Computed values

formula	symmetry	theory	remark	result	measured
NbP3	Pnma, #62	r2SCAN	-	largest atomic moment 0.63 μB	-
W2ReFe2	R-3m	r2SCAN	-	largest atomic moment 2.72 μB; magnetisation 0.84 T; size of the spin polarisation at Fermi level 15 %; lead of parallel spins over the best other order 43 meV per magnetic atom	-
NiF3	R-3, #148	r2SCAN+U	-	largest atomic moment 1.68 μB; magnetisation 0.27 T; lead of parallel spins over the best other order 10 meV per magnetic atom	-
IrO2Cl	Cmcm	r2SCAN	the magnetic order is undecided	largest atomic moment 0.09 μB; magnetisation 0.05 T; size of the spin polarisation at Fermi level 7 %; lead of parallel spins over the best other order 0.0 meV per magnetic atom	-
Co2B	I4/mcm, #140	LDA	-	largest atomic moment 0.78 μB; magnetisation 0.73 T; size of the spin polarisation at Fermi level 45 %; lead of parallel spins over the best other order 34 meV per magnetic atom	ordered moment = 0.8 μB (tetragonal CuAl2-type, for Co), saturation moment per atom = 0.507 μB (printed per 3d atom)
ThFe2	Fd-3m	r2SCAN	-	largest atomic moment 2.52 μB; magnetisation 0.84 T; size of the spin polarisation at Fermi level 27 %; lead of parallel spins over the best other order 10 meV per magnetic atom	-
TaVH4	I41/amd	r2SCAN	-	largest atomic moment 1.14 μB; magnetisation 0.00 T; size of the spin polarisation at Fermi level 0.0 %; lead of parallel spins over the best other order -31 meV per magnetic atom	-
Ba2Mn2Sb2O	P6_3/mmc, #194	r2SCAN+rVV10	-	largest atomic moment 3.67 μB; magnetisation 0.00 T; lead of parallel spins over the best other order -109 meV per magnetic atom	-
Rh2FeAl	Fm-3m	r2SCAN	-	largest atomic moment 3.44 μB; magnetisation 0.99 T; size of the spin polarisation at Fermi level 77 %; lead of parallel spins over the best other order 39.2 meV per magnetic atom	-
CrSbS3	Pnma	r2SCAN	the magnetic order is undecided	largest atomic moment 2.76 μB; magnetisation 0.33 T; lead of parallel spins over the best other order 1 meV per magnetic atom	ordered moment = 2.37 μB (for Cr, neutron powder diffraction)
KMn2SbSe	Cmcm	r2SCAN+rVV10	-	largest atomic moment 4.07 μB; magnetisation 0.00 T; lead of parallel spins over the best other order -393 meV per magnetic atom	-
Mn2AuZn	Fm-3m, #225	r2SCAN	-	largest atomic moment 4.07 μB; magnetisation 0.00 T; size of the spin polarisation at Fermi level 0.0 %; lead of parallel spins over the best other order -17 meV per magnetic atom	-
Sc2FePd	Fm-3m, #225	r2SCAN	-	largest atomic moment 1.99 μB; magnetisation 0.00 T; size of the spin polarisation at Fermi level 0.0 %; lead of parallel spins over the best other order -61.3 meV per magnetic atom	-
Gd2Ni3B6	Cmmm	r2SCAN	-	largest atomic moment 6.99 μB; magnetisation 1.48 T; size of the spin polarisation at Fermi level 31 %; lead of parallel spins over the best other order 12 meV per magnetic atom	-
Li2MnWO6	R3, #146	r2SCAN	the magnetic order is undecided	largest atomic moment 2.44 μB; magnetisation 0.35 T; lead of parallel spins over the best other order 0.2 meV per magnetic atom	-
BaAuGa	P6_3/mmc, #194	r2SCAN	-	largest atomic moment 0.08 μB; magnetisation 0.06 T; size of the spin polarisation at Fermi level 38 %; lead of parallel spins over the best other order 4.7 meV per magnetic atom	-